Simulation summary

WMoO₆ (space group #99) by WC -> computed gap between filled and empty levels 0.130 eV
Si₃Ge₅ (space group #215), point defect Ga_Si, 16.7% Ga substitution by DFT (PBEsol) -> computed gap between filled and empty levels 0.000 eV
Si (space group Ia-3) by MS2 -> computed gap between filled and empty levels 0.000 eV
SnSiGe₂ (space group #1) by WC -> computed gap between filled and empty levels 0.000 eV
In2Al5PAs6 (space group P1), neutral P-on-Al antisite (site 1 of 5), 28-atom cell by HSE06@PBE -> computed gap between filled and empty levels 0.487 eV
SnSi₃Ge₄ (space group #156) by DFT (PBE) -> computed gap between filled and empty levels 0.000 eV
RbLuF₄ (space group #166), point defect Ba_Rb, substituted fraction x = 1/4 by DFT (PBEsol) -> computed gap between filled and empty levels 0.000 eV
Ge₅C₃ (space group #215), point defect N_C, 16.7% N substitution by GFN1-xTB (tight binding) -> computed gap between filled and empty levels 0.000 eV
CdHgSSe (space group #160), point defect V_Cd×, supercell of 28 atoms by revPBE+D3(BJ) (remark: doubtful: the moment doesn't fit the electron count, so bands are partly filled on this k-mesh) -> computed gap between filled and empty levels 0.000 eV
In4PAs3 (space group Amm2), Sn substituting for As (site 2 of 2), 8.33% Sn by DFT (r2SCAN) -> computed gap between filled and empty levels 0.000 eV
Ge₃Si₇ (space group #160), point defect Al_Ge (site 2 of 3), substituted fraction x = 1/9 by GFN1-xTB (tight binding) -> computed gap between filled and empty levels 0.000 eV
CuCrS₂ (copper chromium disulfide) (space group #160) by DFT (PBEsol) -> computed gap between filled and empty levels 0.119 eV, computed widest gap near the Fermi level 0.212 eV; vs expt.: CuCrS2 (R3m): band gap 0.83 eV (nanostructure, UV-vis-NIR absorption)
SnSi₂Ge₃ (space group #8), point defect V_Si× (site 1 of 3), supercell of 36 atoms by DFT (r2SCAN) -> computed gap between filled and empty levels 0.000 eV
HfSnS4 (space group Imma), Sb substituting for Sn, 1 in 4 by DFT (PBEsol) -> computed gap between filled and empty levels 0.000 eV
chalcopyrite cadmium germanium arsenide, point defect Ge_As×, supercell of 32 atoms by DFT (PBEsol) -> computed gap between filled and empty levels 0.000 eV
chalcopyrite AgGaSe2 (space group I-42d), Zn substituting for Ag, 1 in 8 by DFT-LDA -> computed gap between filled and empty levels 0.000 eV
Li₂VAlO₄ (space group #59), point defect Vac_Li×, supercell of 32 atoms by PBE0 -> computed gap between filled and empty levels 0.000 eV, net spin moment of the cell 7 μB, largest spin moment on one atom 1.334 μB
zinc-blende InSb (space group F-43m), Si substituting for Sb, 1 in 16 by DFT-LDA -> computed gap between filled and empty levels 0.000 eV
tetragonal silver(II) oxide by DFT (PBEsol) -> computed gap between filled and empty levels 0.163 eV
Al₆P₂AsSb₃ (space group #25), point defect V_P× (site 2 of 2), supercell of 48 atoms by PW91 -> computed gap between filled and empty levels 0.000 eV
MgAgAs-type ScAuSn by DFT (PBE) -> computed gap between filled and empty levels 0.170 eV
Ge₆S₂SeTe₃ (space group #1), point defect Ge_S× (site 1 of 2), supercell of 24 atoms by DFT (PBE) -> computed gap between filled and empty levels 0.000 eV
Ge₃Si₂ (space group #1), point defect Sb_Ge (site 2 of 6), substituted fraction x = 1/18 by DFT (r2SCAN) -> computed gap between filled and empty levels 0.000 eV
Hg₈S₃Se₃Te₂ (space group #156), point defect As_Se (site 3 of 3), substituted fraction x = 1/9 by DFT-LDA -> computed gap between filled and empty levels 0.000 eV